Computed values

At the DFT-LDA level, GaPbO2 (P63/mmc) shows a DOS near E_F (about ±0.2 eV) of 0.448 states/eV per atom.

At the r²SCAN level, L10-ordered GaMn (at 6 GPa) (remark: without LO-TO splitting) shows a top zone-centre optical mode of 278 1/cm.

At the optB88-vdW level, ZrTaN₂ (P3m1, trigonal) (at 1.5 GPa) shows a DOS near E_F (about ±0.2 eV) of 0.732 states/eV per atom and a Fermi velocity averaged over the Fermi surface of 2.852 10⁵ m/s.

At the PBE+U level, CrAgCsF₆ (Imma, orthorhombic) shows a net magnetic moment μ of 0.00 μB per atom.

At the SCAN level, ordered Ba₀.₅Ca₀.₅ZrO₃ (I4̄2m, tetragonal) shows an electron effective mass m* of 0.99 m_e.

At the GGA-PBE level, Pt (Fm-3m) shows an elastic stiffness constant C44 of 76.69 GPa, a polycrystalline Poisson's ratio ν (Hill average) of 0.384, a longitudinal wave velocity of the polycrystalline aggregate of 4.030 km/s, a transverse acoustic velocity v_T in polycrystalline form of 1.750 km/s and an elastic Debye temperature θ_D of 235.3 K. As measured, it has a C44 of 76.5 GPa (single crystal, 300 K), a Poisson's ratio of 0.39 (fcc, 293 K), a longitudinal speed of sound of 3.96 km/s (298 K), a transverse speed of sound of 1.67 km/s (polycrystal, 293 K) and a Debye temperature of 237 K (calorimetric).

At the Stillinger-Weber (force field) level, Hg3SeTe2 (P3m1) (-3.6% uniaxial strain along [0001], other dimensions held) shows a ΔE vs. the undeformed cell of 9.254 meV atom⁻¹ and a uniaxial stress (tension positive) of -2.625 GPa.

At the PET-OMat-S (machine-learned potential) level, cubic lanthanum dihydride (input structure in space group I4/mmm) shows an enthalpy of formation of -0.66 eV per atom. Experiment gives it a formation enthalpy of -210 kJ/mol.

At the GGA-PBE level, anatase hafnia ((001)-plane biaxial strain: -3%, cell clamped out of plane) shows a lowest optical phonon frequency at Γ (imaginary shown as negative) of 78.12 1/cm and a mean electronic dielectric constant ε_∞ of 4.069. As measured, unstrained HfO2 (phase not stated) has an electronic permittivity of 4 (from refractive index squared).

According to HSEsol, SbMnO₃ (I4mm, tetragonal) (remark: doubtful: the step to a band edge, which was taken from another method's bands, may not hold here) has a calculated band gap E_g of 1.90 eV.

According to r²SCAN, ordered Sn₀.₂₅Si₀.₂₅Ge₀.₅ (P4̄m2, tetragonal) has a lowest optical phonon frequency at Γ (imaginary shown as negative) of 52.11 1/cm.

According to GGA-PBEsol, half-Heusler ScAuSn (F-43m) (+1.5% uniaxial strain along [001]) has a lowest optical phonon frequency at Γ (imaginary shown as negative) of 158.9 1/cm.

According to PBE+U, NiIrCa₃O₇ (I4mm, tetragonal) has an enthalpy of formation of -2.16 eV per atom.

According to r²SCAN, NiPd₂MoGe₂ (P4̄m2, tetragonal) has an enthalpy of formation of -0.12 eV per atom.

According to DFT-LDA, SnGeSe2 (P4mm) has an average volume per atom of 23.7 Å³/atom.

According to GGA-PBE, alpha-quartz silica (+2% [0001] uniaxial strain) has an average volume per atom of 13.6 Å³/atom. Measurements on unstrained SiO2 (P3221) find a volume of 12.56 Å³/atom (diffraction).